Fe$_{4}$Mn [I4/mmm] was studied in MEAM (force field) (remark: without LO-TO splitting), where its highest optical phonon frequency at Γ equals 277 1/cm.
indium(I) bromide (InBr) [Cmcm] (+2% axial strain in the [100] direction) was studied in rev-vdW-DF2, where its V/N equals 32.3 Å3/atom. Experiment gives unstrained InBr (Cmcm) a volume of 32.67 Å³/atom (diffraction).
MgZnO$_{2}$ [Pmn2$_{1}$] (-0.8% axial strain in the [001] direction) was studied in GGA-PBEsol, where its calculated E$_{gap}$ equals 1.79 eV. As measured, Mg0.5Zn0.5O (alloy) has a band gap of 4.5 eV (film, metastable solid solution).
Within MACE-MPA-0 (machine-learned potential), Cs$_{4}$BiTaCl$_{12}$ [P$\bar{3}$m1] is found to have an E$_{form}$ of -1.75 eV per atom.
Within GGA-PBEsol, InGaN2 [P-4m2] (+2% uniaxial strain along [100], other dimensions held) is found to have an elastic strain energy of 4.261 meV atom⁻¹ and a longitudinal stress in uniaxial tension (+) or compression (−) of 5.374 GPa.
rubidium hexachloroplumbate (Rb$_{2}$PbCl$_{6}$) [Fm$\bar{3}$m] was studied in r²SCAN, where its isotropic shear modulus μ (Hill approximation) equals 7.26 GPa, its aggregate Young's modulus Y (VRH) equals 18.65 GPa, its single-crystal elastic constant C11 equals 21.05 GPa, its single-crystal elastic constant C12 equals 11.13 GPa and its single-crystal elastic constant C44 equals 9.37 GPa.
Within revTPSS, an isolated sheet of Bi$_{4}$Se$_{3}$Te$_{3}$ (remark: doubtful) is found to have an E$_{vac}$ − E$_{VBM}$ of 5.52 eV.
Within PBEsol+SOC, MgAgAs-type ScAuSn is found to have an E$_{form}$ of -0.84 eV per atom.
cadmoselite (cadmium selenide) (biaxially strained by +0.8% in the (11$\bar{2}$0) plane) was studied in GGA-PBEsol, where its lowest optical phonon frequency at Γ (imaginary shown as negative) equals 31.79 1/cm.
Fe$_{4}$RhCo$_{3}$ [P4/mmm] was studied in revPBE, where its density of states within about 0.2 eV of the Fermi energy equals 0.784 states/eV per atom, its spin polarisation near the Fermi level equals -61.31 % and its highest spin magnetic moment among all atomic sites equals 2.871 μ_B.
SrCu2As2 [P-3m1] was studied in GGA-PBEsol, where its E$_{form}$ equals -0.41 eV per atom.
Within GGA-PBEsol, Ba2CaTi3O9 [P-3m1] is found to have a single-crystal elastic constant C33 of 334.9 GPa, a single-crystal elastic constant C44 of 102.9 GPa, a Poisson's ratio (Voigt–Reuss–Hill average) of 0.249, a polycrystalline P-wave velocity of 7.753 km s⁻¹, an aggregate shear-wave velocity V$_{S}$ of 4.485 km s⁻¹ and a Debye temperature Θ$_{D}$ from the average sound velocity of 645.0 K.
Within GGA-PBEsol, TaW$_{5}$Mo$_{2}$ [Pm] (under biaxial strain of +2% in the (010) plane, other dimensions fixed) is found to have a density of states within about 0.2 eV of the Fermi energy of 0.442 states/eV per atom and an avg. in-plane stress (+ = tension) of 12.26 GPa.
Cd$_{3}$BeS$_{3}$Se [R3m] was studied in GGA-PBEsol, where its isotropic shear modulus μ (Hill approximation) equals 22.99 GPa, its aggregate Young's modulus Y (VRH) equals 61.77 GPa, its single-crystal elastic constant C11 equals 100.4 GPa, its single-crystal elastic constant C12 equals 48.77 GPa and its single-crystal elastic constant C13 equals 45.92 GPa.
Sn$_{2}$Ge$_{3}$Se$_{3}$Te$_{2}$ [R3m] (-1.2% axial strain in the [010] direction) was studied in PET-OMAD-S (machine-learned potential), where its V/N equals 25.3 Å3/atom.
BaCuTeF [P4/nmm] was studied in DFT-LDA (remark: without LO-TO splitting), where its highest optical phonon frequency at Γ equals 258 1/cm.